Computed values

Crystal  Symmetry  System  Theory  Remark  Result  expt.
Lu2LaIn5Ga4  Pmm2  neutral lanthanum-on-indium antisite (site 5 of 5), 24-atom simulation cell, with respect to the elemental phases  PBEsol  -  formation energy 0.72 eV  -
InI (001) surface  Cmcm  d_slab = 7.0 Å  PBE  -  electron affinity 3.35 eV  -
BAlAsSb  Pmm2  neutral boron vacancy defect, 32-atom host supercell  PBE  -  electronic density of states near the Fermi level (within about 0.4 eV) 0.201 states/eV per atom  -
Na4HgP2  R-3m  substitutional tin impurity at the phosphorus site, 1 in every 8 substituted  LAK  -  total spin moment ms of the cell 1 μB; maximum site-projected spin moment 0.278 μB  -
Zr2Ag (001) surface  I4/mmm  d_slab = 17.9 Å  PBE  doubtful: it includes the strain energy of another functional's geometry  γ_surf 2.22 J/m²  -
ordered Mg0.5Cd0.5Ag (110) surface  Fm-3m  d_slab = 4.7 Å  PBEsol  -  vacuum work function 4.04 eV  -
Ta3Nb3C2N4  Cm  -  MACE-MPA-0 (machine-learned potential)  -  heat of formation -0.88 eV/atom  -
ZrGeTe4  Cmc21  two-dimensional crystal, 2 ML  PET-OMat-S+D3(BJ) (machine-learned potential)  -  cleavage energy 0.55 J/m²  -
MgCaO2 (10-10) surface  R-3m  d_slab = 5.5 Å  PBE  -  electron affinity 1.68 eV  -
VS2  P-3m1  -  PBE+D3(BJ)  -  heat of formation -0.99 eV/atom  -
NiPt3GeSi3  Pm  -  optB88-vdW  -  electronic density of states near the Fermi level (within about 0.4 eV) 0.286 states/eV per atom  -
InPS4  I-4  substitutional tin impurity at the phosphorus site, 1 in every 5 substituted  r²SCAN+D3(BJ)-ATM  -  calculated largest spacing between adjacent energy levels near the Fermi level 2.805 eV; calculated ε(lowest unoccupied) − ε(highest occupied) 0.000 eV  undoped InPS4 (I-4): band gap = 3.44 eV
ordered In0.75Ga0.25S  P3m1  -  PET-OMat-S+D3(BJ) (machine-learned potential)  -  single-crystal elastic constant C44 10.09 GPa; Hill-averaged Poisson ratio 0.281  -
zinc blende Si0.5Ge0.5  -  -  HSE03  -  calculated VBM–CBM gap 0.97 eV  Si0.5Ge0.5 (alloy, amorphous): optical gap = 1.45 eV (film, hydrogenated a-Si,Ge:H, about 50 at.% Ge, glow discharge, Tauc plot)
ScTiN2 (010) surface  Pmmn  d_slab = 4.4 Å  PBE  -  γ_surf 1.26 J/m²  -
zinc blende GaAs  -  neutral gallium vacancy defect, 32-atom host supercell  LDA  doubtful: the moment doesn't fit the electron count, so bands are partly filled on this k-mesh  total spin moment ms of the cell 1.616 μB; maximum site-projected spin moment 0.189 μB  -